Calculated properties

* BaSiN2 (I-42d), (110) in-plane biaxial strain of +0.8%: PBEsol (remark: without LO-TO splitting) highest phonon wavenumber at q = 0 (without LO–TO splitting) 963 cm⁻¹
* Li2LaAlO4 (I-42m), (110) in-plane biaxial strain of +1.6%: PBEsol average volume per atom 11.3 Å³ per atom
* CaMgS2 (R-3m): PBEsol lowest zone-centre optic mode frequency (negative when imaginary) 175.1 cm⁻¹, directionally averaged lattice thermal conductivity κL at room temperature 11.09 W m-1 K-1, κL (⊥ c, 300 K) 10.66 W m-1 K-1, phonon thermal conductivity along the c-axis at room temperature 11.94 W m-1 K-1, lattice thermal conductivity (κxx + κyy + κzz)/3 at room temperature with one isotope per element 11.55 W m-1 K-1
* SrAg2Al3 (P6/mmm): SG4 bulk modulus B 77 GPa
* rock-salt ZnS (Fm-3m): rVV10 average volume per atom 17.0 Å³ per atom; vs expt.: ZnS (10-layer polytype, P63mc): volume = 19.76 Å³/atom (diffraction)
* Sr2SnSiGe (Pm): BEEF-vdW E_form -0.49 eV/atom
* Ti4N (Cmmm): HSE06 (remark: doubtful: it includes the strain energy of another functional's geometry) E_form -0.85 eV/atom
* MgTiRhGa (F-43m): PBEsol elastic tensor component C44 100.5 GPa, Poisson's ratio (Voigt–Reuss–Hill average) 0.337
* SrCdAgSn2 (I-4m2): MS0 (remark: doubtful: it includes the strain energy of another functional's geometry) E_form -0.44 eV/atom
* CdN6 (C2): PBEsol static dielectric constant ε0 8.0
* Na2GeBr2Cl2 (Cmmm), +3% [010] uniaxial strain, lateral dimensions fixed: rev-vdW-DF2 E_strained − E_unstrained 2.570 meV atom⁻¹, uniaxial stress (+ tensile, − compressive) 0.976 GPa
* Ir6SiGe (I-42m), +2.25% [001] uniaxial strain, lateral dimensions fixed: PET-MAD-S 1.6 (machine-learned potential) (remark: without LO-TO splitting) highest phonon wavenumber at q = 0 (without LO–TO splitting) 351 cm⁻¹